{"compound": "Mn6ZnGeN2", "space_group": "P4/mmm", "method": "r2SCAN", "calculated E_gap [eV]": 0.00}
{"compound": "ZrP₂O₇", "space_group": "Pnnm", "method": "HSE06", "calculated E_gap [eV]": 6.11}
{"compound": "AgAl₃As₂Se₂", "space_group": "P4̄m2", "method": "GW (G0W0 from HSE06)", "calculated E_gap [eV]": 2.61}
{"compound": "MgZr₂O₅", "space_group": "Cmcm", "method": "r2SCAN", "calculated E_gap [eV]": 4.92}
{"compound": "Gd₂CoOs₃Ge₄", "space_group": "P4̄m2", "method": "r2SCAN", "calculated E_gap [eV]": 0.00}
{"compound": "CuMnGaSe₃", "space_group": "I4̄2d", "method": "r2SCAN+rVV10", "calculated E_gap [eV]": 1.11}
{"compound": "C₁₂TeF₁₀", "space_group": "P2₁", "method": "HSE06", "calculated E_gap [eV]": 3.67}
{"compound": "BaV₃O₈", "space_group": "P2₁/m", "method": "HSE06", "calculated E_gap [eV]": 3.17}
{"compound": "Ruddlesden-Popper Ba₂PbO₄", "method": "HSE06", "calculated E_gap [eV]": 2.47, "observed": "band gap = 1.45 eV (powder, diffuse reflectance)"}
{"compound": "SbPO₂F₆", "space_group": "P1̄", "method": "HSE06", "calculated E_gap [eV]": 6.92}
{"compound": "CaMn₆GaGe₅", "space_group": "P6̄m2", "method": "r2SCAN", "calculated E_gap [eV]": 0.00}
{"compound": "LiSnF₅", "space_group": "C2/c", "method": "HSE06", "calculated E_gap [eV]": 7.26}
{"compound": "La2SnTe", "space_group": "C2/c", "method": "HSE06", "calculated E_gap [eV]": 0.00}
{"compound": "K₂HgSnS₄", "space_group": "I4̄2m", "method": "HSE06", "calculated E_gap [eV]": 2.93}
{"compound": "K₂HgSiTe₄", "space_group": "I4̄2m", "method": "HSE06", "calculated E_gap [eV]": 1.40}
{"compound": "Tl₄GeS₄", "space_group": "Cc", "method": "HSE06", "calculated E_gap [eV]": 2.44, "observed": "Tl4GeS4 (phase not stated): band gap = 2.1 eV"}
{"compound": "BaNiZn₂", "space_group": "Cmcm", "method": "r2SCAN", "calculated E_gap [eV]": 0.00}
{"compound": "Ag2Au3", "space_group": "P4/m", "method": "r2SCAN", "calculated E_gap [eV]": 0.00}
{"compound": "CrSCl", "space_group": "Pmmn", "method": "HSE06", "calculated E_gap [eV]": 1.88}
{"compound": "Tl₃PmS₃", "space_group": "P2₁/m", "method": "HSE06", "remark": "4f levels left out", "calculated E_gap [eV]": 1.67}
{"compound": "SrCa₃Hf₄O₁₂", "space_group": "Pm", "method": "HSE06", "calculated E_gap [eV]": 6.07}
{"compound": "MnPt₂", "space_group": "I4₁/amd", "method": "r2SCAN", "calculated E_gap [eV]": 0.00}
{"compound": "Mg₂FeH₆", "space_group": "Fm3̄m", "method": "HSE06", "calculated E_gap [eV]": 4.25}
{"compound": "Na₂BeCl₄", "space_group": "Pnma", "method": "HSE06", "calculated E_gap [eV]": 7.00}
{"compound": "PbTi₂O₆", "space_group": "C2/m", "method": "HSE06", "calculated E_gap [eV]": 2.37}
{"compound": "HgMoO₄", "space_group": "I4₁/a", "method": "r2SCAN", "calculated E_gap [eV]": 2.06}
{"compound": "MnCr₂O₈", "space_group": "P3̄", "method": "HSE06+D3", "calculated E_gap [eV]": 2.92}
{"compound": "K₃Au₃Sb₂", "space_group": "R3̄m", "method": "HSE06", "calculated E_gap [eV]": 1.39}
{"compound": "K₂CuAs", "space_group": "Cmcm", "method": "HSE06", "calculated E_gap [eV]": 1.88}
{"compound": "Li₂B₂Se₅", "space_group": "Cmcm", "method": "HSE06+D3", "calculated E_gap [eV]": 2.82}
{"compound": "CuMn₂V₃(PO₄)₆", "space_group": "P1", "method": "HSE06", "calculated E_gap [eV]": 2.53}
{"compound": "GeTe₂", "space_group": "P3̄m1", "method": "HSE06", "calculated E_gap [eV]": 0.00, "observed": "GeTe2 (amorphous): optical gap = 0.85 eV (film, as-deposited, 100 nm thick, Tauc plot)"}